r²SCAN predicts that a two-dimensional (2D) nanosheet of UO2F2 [R-3m, #166] (thickness of 3 layers) has a harmonic mean of the directional hole effective masses of 4.843 m₀.
EAM (force field) gives MoAl3Cu2 [Imm2, #44] (remark: doubtful: it relaxed to a cell whose proportions differ from the given one's by over 8%) an atomic volume of 15.7 Å³ per atom.
MGGAC gives a (001)-cut slab of SrCo4Ge6 (around 8 Å in thickness, indices relative to the ordered structure's axes, outermost Ge exchanged for Pb) a WF of 4.43 eV.
SevenNet-0 (machine-learned potential) gives Ge2N2S [Cmc21, #36] an E_form of -0.14 eV/atom.
HSE gives NbCoP (010) [Pnma, #62] (thickness t = 7.1 Å) (remark: doubtful: the gap is so narrow that the bands may be crossed or inverted) a calculated direct band gap of 0.134 eV.
WC gives substitutional Co on the B site (Co_B) in SrB2PtO6 [R-3, #148] (substituted fraction x = 1/8) (remark: doubtful: it includes the strain energy of another functional's geometry) a substitution energy of 5.03 eV.
vdW-DF3-opt2 gives Y2NiSi2 (010) [C2/m, #12] (thickness t = 8.3 Å) a DOS near E_F (about ±0.2 eV) of 0.882 states/eV per atom.
r²SCAN predicts that CaV3O8 [C2/m, #12] has a separation of the closest pair of atoms of 1.637 angstrom.
r²SCAN gives InAlPSb [P3m1, #156] an E_form of -0.26 eV/atom.
GGA-PBEsol gives KMoPO5Cl [P4/nmm, #129] (remark: doubtful: the result may have an error that comes from the set-up or the analysis) a maximum local spin moment of 0.463 μ_B. As measured, KMoPO5Cl (C2/m) has an ordered moment of 0.54 μB (for Mo, 1.5 K, neutron powder diffraction).
BEEF-vdW gives RuRhCo (100) [I4mm, #107] (thickness t = 9.2 Å) (remark: doubtful: it includes the strain energy of another functional's geometry) a surface energy σ of 2.49 J m-2.
GGA-PBEsol predicts that the (110) surface of La8AgCu2 [C2/m] (14.8 Å film) has a surface energy σ of 0.97 J m-2.